Q: What does r2SCAN give for the Sr2La2MgTi3O12 (11-2) surface (P1, no. 1)?
A: The surface energy is 1.3 J/m2.

Q: What does HSE06 give for Ca5Au2N4 (P4/ncc, no. 130) (carriers: electrons)?
A: The least vertical distance from the electrons' band to the next, near its edge, in HSE06 without spin-orbit coupling, up to 5 eV is 0.00 eV.

Q: What does r2SCAN give for NaAgGa6 (P4/mmm, no. 123)?
A: The volume is 20 Å³/atom.

Q: What does r2SCAN give for B2 ruthenium aluminide (Pm-3m, no. 221)?
A: The magnetic moment is 0.0 μB/atom.

Task: estimate the r2SCAN result for the (014) surface of Ti4Ge3Si (P21/m).
Answer: surface energy 1.2 J/m2

Task: estimate the r2SCAN+rVV10 result for Ba3CeS7 (Imm2, no. 44).
Answer: shear modulus 23 GPa and Young's modulus 59 GPa

Task: estimate the r2SCAN result for the (110) surface of CaZn11 (I41/amd).
Answer: surface energy 1.1 J/m2

Task: estimate the strained cells' stresses (r2SCAN+rVV10) result for cubic BaSnO3 (Pm-3m).
Answer: longitudinal modulus, as AMSET was given it 305 GPa

Q: What does HSE06 give for YScSiO5 (C2/c, no. 15)?
A: The calculated least direct gap is 6.55 eV.

Task: estimate the AMSET without the carriers' screening of phonons (r2SCAN's bands fitted to HSE06's, with spin-orbit coupling) result for MgBeGe2P4 (I-4).
Answer: share of polar phonons in the pure crystal's scattering of holes at 900 K 84 %, ratio of the best axis's peak power factor with holes at 900 K by AMSET to the worst axis's at that doping 1.1, peak power factor with holes at 900 K by AMSET along the best axis 54.7 μW/(cm K²), conductivity with 10¹⁹ holes per cm³ at 900 K by AMSET 44 S/cm and mobility with 10¹⁹ holes per cm³ at 900 K by AMSET 27 cm²/(V s)

Q: What does r2SCAN give for the calcium orthogermanate (121) surface (Pnma, no. 62)?
A: The surface energy is 1.1 J/m2.

Task: estimate the r2SCAN result for Ag3CuS2 (I4_1/a, no. 88).
Answer: density 6.50 g/cm³, energy above competing phases 13 meV/atom and cohesive energy 3.22 eV/atom
In experiments on Ag3CuS2 (jalpaite, I41/amd), the density is 6.78 g/cm³ (X-ray density).

Task: estimate the Boltzmann equation in PET-MAD, on a structure that the potential relaxed and DFT didn't result for alumina (C2/m, no. 12) (temperature: 300, grain: 20).
Answer: mean lattice thermal conductivity at 300 K by the Boltzmann equation in a learned potential 36.18 W/(m K), lattice thermal conductivity in its best direction at 300 K by the Boltzmann equation in a learned potential 45.55 W/(m K), lattice thermal conductivity in its worst direction at 300 K by the Boltzmann equation in a learned potential 25.62 W/(m K), ratio of the best direction's lattice thermal conductivity to the worst's at 300 K by the Boltzmann equation in a learned potential 1.78, mean lattice thermal conductivity with one isotope of each element at 300 K by the Boltzmann equation in a learned potential 36.25 W/(m K) and mean width of the phonons, as a share of their frequency, at 300 K by the Boltzmann equation in a learned potential 0.73 %
As measured, Al2O3 (phase not stated) has a thermal conductivity of 36 W/(m K) (alumina).

Task: estimate the r2SCAN result for Zr3Co3In (Cmcm, no. 63).
Answer: coherence length without defects in r2SCAN 754 nm, London penetration depth without defects 77 nm, product of λ and the phonons' mean square energy in r2SCAN 138 meV² and logarithmic mean energy of the phonons that couple in r2SCAN 15.2 meV

Task: estimate the PBEsol, on the structure from r2SCANh result for BaB2S4 (Cc, no. 9).
Answer: electronic permittivity in PBEsol 4.94

Task: estimate the r2SCAN result for strontium nickel tungstate (I4/m, no. 87).
Answer: largest atomic moment 1.66 μB, magnetisation 0.00 T and lead of parallel spins over the best other order -23 meV per magnetic atom
When it is measured, the ordered moment is 1.9 μB (tetragonal B-site ordered double perovskite, for Ni, 1.5 K, neutron powder diffraction).

Task: estimate the r2SCAN+rVV10 result for TiSn2O4 (P4_2/mbc, no. 135).
Answer: electrons' distance to the next band at their edge 0.15 eV, holes' least distance to the next band, among the states near their edge 0.00 eV, hole mass in the lightest direction 1.00 mₑ, hole mass in the heaviest direction 1.58 mₑ, distance from the holes' edge to the other spin's 0.00 eV and holes' distance to the next band at their edge 0.28 eV

Q: What does ensemble Monte Carlo (on r2SCAN's valleys corrected by HSE06) give for ordered Mg0.5Hg0.5Se (P-4m2, no. 115)?
A: The mean velocity of electrons over their first 50 nm at 100 kV/cm is 3.14 10⁷ cm/s and the drift velocity of electrons at 100 kV/cm is 1.01 10⁷ cm/s.

Task: estimate the r2SCAN result for Zr2Ni3P3 (Pnma, no. 62).
Answer: bulk modulus 184 GPa

Task: estimate the r2SCAN+rVV10 with the gap of G0W0 from r2SCAN, with independent particles result for ordered Mg0.75Zn0.25Te (P-43m, no. 215) (gap: G0W0, wavelength: 365, period: 100, width: 30, height: 150).
Answer: film's refractive index n at 365 nm 2.68 and film's extinction coefficient k at 365 nm 0.02

Task: estimate the anisotropic Eliashberg theory in r2SCAN result for Ho3Tl4 (R-3, no. 148).
Answer: superconducting temperature by anisotropic Eliashberg theory in r2SCAN 2.9 K

Task: estimate the r2SCAN+rVV10 result for Tl2CdSnS4 (I-42m, no. 121).
Answer: magnetic moment 0.0 μB/atom

Q: What does r2SCAN+rVV10, from the Fermi surface give for NaBa3In (Cmcm)?
A: The mean plasma frequency is 1.35 eV.

Task: estimate the DD-RSH-CAM with spin-orbit coupling result for Sr3GaN3 (P6_3/m, no. 176).
Answer: calculated excess of the least direct gap over the band gap by DD-RSH-CAM 0.10 eV